{"formula": "ordered Hf0.25Ti0.25Zr0.5O2", "sg": "C222, #21", "xc": "PBE+U", "volume [Å³ per atom]": 14}
{"formula": "V3RuCo2Si3", "sg": "Imm2, #44", "xc": "MACE-MPA-0 (machine-learned potential)", "volume [Å³ per atom]": 14}
{"formula": "ordered Ta0.5Nb0.5", "sg": "Cmmm, #65", "xc": "PET-MAD-S 1.6 (machine-learned potential)", "volume [Å³ per atom]": 18}
{"formula": "Ru2Co4PtGe2Si2", "sg": "P3m1", "xc": "DFT (PBEsol)", "volume [Å³ per atom]": 13}
{"formula": "rhombohedral Bi", "sg": "R-3m", "xc": "DFT (PBEsol)", "volume [Å³ per atom]": 34, "experiment": "volume 34.99 Å³/atom (4 K, diffraction)"}
{"formula": "ordered WS1.5Se0.5", "sg": "Cm, #8", "xc": "rev-vdW-DF2", "volume [Å³ per atom]": 19}
{"formula": "ordered Na0.5Li0.5H", "sg": "P4/mmm, #123", "xc": "DFT (PBEsol)", "volume [Å³ per atom]": 11}
{"formula": "AgNaTiO3", "sg": "C2/c, #15", "xc": "AM05", "volume [Å³ per atom]": 13}
{"formula": "atokite (Pd3Sn)", "xc": "DFT (PBE)", "volume [Å³ per atom]": 16, "experiment": "volume 15.61 Å³/atom (diffraction)"}
{"formula": "Be2PI", "sg": "R3m", "xc": "PBE+D3(BJ)", "volume [Å³ per atom]": 20}
{"formula": "ordered Cd0.5Zn0.5Se0.5Te0.5", "sg": "R3m, #160", "xc": "SevenNet-l3i5 (machine-learned potential)", "volume [Å³ per atom]": 30}
{"formula": "A15 Nb3Ga", "xc": "DFT-LDA", "volume [Å³ per atom]": 16, "experiment": "volume 17.21 Å³/atom (diffraction)"}
{"formula": "Fe8CN", "sg": "Fm-3m, #225", "xc": "DFT (PBE)", "volume [Å³ per atom]": 11}
{"formula": "ordered Hf0.5Zr2.5CN2", "sg": "Pm, #6", "xc": "DFT (PBEsol)", "volume [Å³ per atom]": 12}
{"formula": "Mg2Cu3Si", "sg": "P63/mmc", "xc": "DFT (PBEsol)", "volume [Å³ per atom]": 14}
{"formula": "VMoN2", "sg": "P-3m1", "xc": "PET-OMAD-S (machine-learned potential)", "volume [Å³ per atom]": 9}
{"formula": "ordered Na5InSe1.5S2.5", "sg": "P1, #1", "xc": "MACE-MPA-0 (machine-learned potential)", "volume [Å³ per atom]": 25}
{"formula": "ordered Sn0.25Si0.75", "sg": "P3m1, #156", "xc": "DFT (PBEsol)", "volume [Å³ per atom]": 23}
{"formula": "ordered Ba0.5Ca0.5Ga2P2", "sg": "P-3m1, #164", "xc": "DFT (PBE)", "volume [Å³ per atom]": 23}
{"formula": "AgAu2", "sg": "Immm, #71", "xc": "DFT (PBEsol)", "volume [Å³ per atom]": 17}
{"formula": "Mo3Se2S4", "sg": "P1, #1", "xc": "SevenNet-l3i5+D3(BJ) (machine-learned potential)", "volume [Å³ per atom]": 18}
{"formula": "Pb2SnSe2S", "sg": "Fmm2, #42", "xc": "MACE-MPA-0 (machine-learned potential)", "volume [Å³ per atom]": 28}
{"formula": "Y2GeSiO7", "sg": "Cm, #8", "xc": "r2SCAN meta-GGA", "volume [Å³ per atom]": 14}
{"formula": "barium hafnium sulfide", "sg": "P3m1, #156", "xc": "DFT (PBEsol)", "volume [Å³ per atom]": 24}
{"formula": "DyLaRu6BC3", "sg": "P-6m2, #187", "xc": "DFT (PBE)", "volume [Å³ per atom]": 13}
{"formula": "In2AlAs3", "sg": "P3m1, #156", "xc": "SevenNet-l3i5 (machine-learned potential)", "volume [Å³ per atom]": 28}
{"formula": "La9Pd5Pt", "sg": "P1, #1", "xc": "SevenNet-l3i5 (machine-learned potential)", "volume [Å³ per atom]": 28}
{"formula": "W2MoSi6", "sg": "C2/m, #12", "xc": "PET-MAD-S 1.6 (machine-learned potential)", "volume [Å³ per atom]": 13}
{"formula": "MoW2S6", "sg": "Cm, #8", "xc": "PBE+D3(BJ)", "volume [Å³ per atom]": 17}
{"formula": "ordered Na0.5Li0.5Se0.25S0.75", "sg": "P3m1, #156", "xc": "DFT (PBE)", "volume [Å³ per atom]": 21}
{"formula": "InAlCTe", "sg": "R3m, #160", "xc": "PET-MAD-S 1.6 (machine-learned potential)", "volume [Å³ per atom]": 23}
{"formula": "Hf4AgZnAl2Ga4", "sg": "P-1, #2", "xc": "PET-OMAD-S (machine-learned potential)", "volume [Å³ per atom]": 17}